Computed values

SnSe (tin selenide) (P6₃/mmc) by DFT (LDA) -> cell volume per atom 25.6 Å³/atom; vs experiment: SnSe (Fm-3m): volume 27.27 Å³/atom (diffraction)
γ-PdCl2 (P21/c) by rVV10 -> directionally averaged hole effective mass (harmonic mean) 1.677 m0, GH 9.91 GPa, VRH Young's modulus 26.53 GPa, VRH Poisson's ratio 0.338
SiO₂ (silica) (Cc) by DFT-HSE06 -> lattice parameter a 5.102 Å, lattice parameter b 8.775 Å, c 8.393 Å, ρ_calc 2.125 g/cm³, average distance from each atom to its closest neighbor 1.605 Å, β (conventional cell) 91.21 deg; vs experiment: a = 18.54, b = 4.99, c = 23.83 Å (X-ray diffraction, on the paper's own axes), density 2.27 g/cm³ (low tridymite (monoclinic), 293 K)
Sc₂InSe (R-3m) by PET-OMat-S (machine-learned potential) -> cell volume per atom 22.7 Å³/atom
W6NiGa (Pm-3) by BEEF-vdW -> formation energy 0.12 eV per atom
PbMn₂Cl₆ (P-31m), uniaxially strained by -2% along [0001] by DFT-r2SCAN -> cell volume per atom 25.4 Å³/atom
LaScAl₂O₆ (P-3m1), uniaxially strained by +1.5% along [11-20] by G0W0+BSE (remark: doubtful) -> binding energy of the first direct exciton 0.625 eV
Co₅Cu (P2/m) by DFT-PBEsol -> formation energy 0.08 eV per atom
CdMg₅SSe₅ (P3m1) by DFT-HSE06 -> formation energy -1.32 eV per atom
LaInSe₂ (R3m) by DFT-PBEsol -> cell volume per atom 30.5 Å³/atom
IrAg₇ (Fm-3m) by CHGNet 0.3.0 (machine-learned potential) -> cell volume per atom 17.4 Å³/atom
full-Heusler FeCo₂Ge by DFT-r2SCAN (remark: doubtful: two programs disagree under PBEsol) -> density of states within about 0.2 eV of the Fermi energy 0.156 states/eV per atom
trigonal iron thiogallate, alternating spin-up and spin-down (0001) planes by DFT-HSE06 -> net magnetic moment μ 0.00 μ_B/atom
ordered HgS₀.₇₅Te₀.₂₅ (Pm) by DFT-r2SCAN (remark: without LO-TO splitting) -> ω_max(Γ) 268 cm⁻¹
NbSe₂ (niobium diselenide) (Pa-3) by HSE06+D3(BJ) -> calculated bandgap energy 0.00 eV; vs experiment: NbSe2 (P63/mmc): band gap 0 eV (a metal, no gap)
Cu₂HgSnS₂Se₂ (C2) by GAM -> formation energy -0.18 eV per atom